We ran DFT (r2SCAN) on vacancy-ordered double perovskite Rb2SeBr6 (uniaxial strain ε = -1.2% along [111]) and found that its atomic volume is 33.1 Å^3/atom.
We ran GFN1-xTB (tight binding) on hexagonal Ru9Al in P-6m2 and found that its atomic volume is 13.9 Å^3/atom.
When tetragonal MgTaRuCu in P4/nmm is calculated with DFT (r2SCAN), the atomic volume is 15.6 Å^3/atom.
We ran DFT (r2SCAN) on Sc5Sb4Se in I4/m (+0.75% uniaxial strain along [100]) and found that its atomic volume is 24.6 Å^3/atom.
When orthorhombic TaCo6Ge5 in Cmmm is calculated with PET-OMat-S (machine-learned potential), the atomic volume is 12.8 Å^3/atom.
When tetragonal SrMnBi2 in I-4m2 (6 GPa) is calculated with N12, the atomic volume is 24.7 Å^3/atom. When SrMnBi2 (I4/mmm) at ambient pressure is measured, the volume is 30.32 Å³/atom (diffraction).
When orthorhombic Ba6Zn2AgIn3 in Immm is calculated with hybrid DFT (HSE06), the atomic volume is 37.3 Å^3/atom.
When orthorhombic ordered LaP0.2As0.8 in Immm is calculated with DFT (r2SCAN), the atomic volume is 29.4 Å^3/atom.
We ran DFT (r2SCAN) on orthorhombic YCoIr4 in Cmmm (2.5 GPa) and found that its atomic volume is 16.2 Å^3/atom.
When CaPdCuGa2 in I-4m2 (at 2.5 GPa) is calculated with DFT-PBEsol (remark: doubtful: it relaxed to a cell whose proportions differ from the given one's by over 8%), the atomic volume is 17.4 Å^3/atom.
When orthorhombic MgLa3O in Pmmm is calculated with hybrid DFT (HSE06), the atomic volume is 27.6 Å^3/atom.
We ran DFT-PBEsol on orthorhombic Al4B3As7 in Imm2 and found that its atomic volume is 18.6 Å^3/atom.
When orthorhombic V4Ni in Fmmm (12 GPa) is calculated with MACE-MPA-0 (machine-learned potential), the atomic volume is 12.2 Å^3/atom.
When rhombohedral Hg7Se6Te in R3m (0.5 GPa) is calculated with DFT-PBEsol, the atomic volume is 29.5 Å^3/atom.
When monoclinic Y6AsBi3Sb2 in C2 (uniaxial strain ε = +3% along [100]) is calculated with DFT (r2SCAN), the atomic volume is 30.2 Å^3/atom.
We ran rVV10 on trigonal NbMo3SSe7 in P3m1 (+0.8% biaxial strain parallel to (0001)) and found that its atomic volume is 21.6 Å^3/atom.
When orthorhombic CsTlCu2I4 in I222 is calculated with hybrid DFT (HSE06), the atomic volume is 45.1 Å^3/atom.
When FeSi2 in P4/mmm is calculated with WC, the atomic volume is 12.4 Å^3/atom. In experiments on FeSi2 (P4/mmm), the volume is 12.47 Å³/atom (diffraction).
We ran DFT-PBEsol on trigonal Hf6PtSn in P-3 (+1.5% biaxial strain parallel to (0001)) and found that its atomic volume is 20.2 Å^3/atom.
We ran hybrid DFT (HSE06) on Nb2MoO8 in Cmm2 (+2% biaxial strain in the (001) plane) and found that its atomic volume is 14.3 Å^3/atom.
When rhombohedral ordered In0.4Al0.6As0.2P0.8 in R3m is calculated with optB88-vdW, the atomic volume is 23.8 Å^3/atom.
When tetragonal LaCuSb2O7Cl in P4/mmm (12 GPa) is calculated with DFT-PBEsol, the atomic volume is 13.7 Å^3/atom.
We ran r2SCAN+rVV10 on InGaSSe2 in P3m1 and found that its atomic volume is 23.0 Å^3/atom.
When monoclinic Sr2IrInO6 in C2/m (+1.5% biaxial strain parallel to (001)) is calculated with DFT-PBEsol, the atomic volume is 13.3 Å^3/atom.
We ran DFT (LDA) on tetragonal BaRhIrSn2 in P4/nmm and found that its atomic volume is 22.5 Å^3/atom.
When rhombohedral Ba4TiRu3O12 in R-3m (7.5 GPa) is calculated with DFT-PBEsol (remark: doubtful), the atomic volume is 12.5 Å^3/atom.
We ran GFN1-xTB (tight binding) on Pb4MgSe2Te3 in I4mm and found that its atomic volume is 27.1 Å^3/atom.
When trigonal ordered Hg0.25Mg0.75Se0.75Te0.25 in P3m1 is calculated with DFT-PBEsol, the atomic volume is 28.3 Å^3/atom.
We ran DFT (r2SCAN) on ZrCoNiZn in F222 and found that its atomic volume is 13.6 Å^3/atom.
We ran hybrid DFT (HSE06) on FeSi-type RuSi (uniaxial strain ε = +0.8% along [110]) and found that its atomic volume is 12.9 Å^3/atom.
When cubic FeNbF6 in Fm-3m (3 GPa) is calculated with PET-OMat-S (machine-learned potential), the atomic volume is 16.4 Å^3/atom. Experimentally, FeNbF6 (R-3) at ambient pressure has a volume of 14.85 Å³/atom (diffraction).
When tetragonal Pb2Cr3As2O2 in I-4m2 (-2% biaxial strain parallel to (001)) is calculated with DFT-PBEsol, the atomic volume is 16.6 Å^3/atom.